Computed values

crystal	space group	functional	result	observed
rhombohedral Mg6O5(OH)2	R-3m	r2SCAN+rVV10	computed band-gap energy 5.27 eV	-
monoclinic N2S3Cl2	P21	r2SCAN+D4	crystallographic density D_x 2.18 g/cm^3	-
rhombohedral Ti3Cd2C2	R-3m	r2SCAN	volume 14.4 Å3/atom	-
montebrasite (LiAl(PO4)(OH))	-	r2SCAN	volume 8.9 Å3/atom	volume 8.90 Å³/atom (diffraction)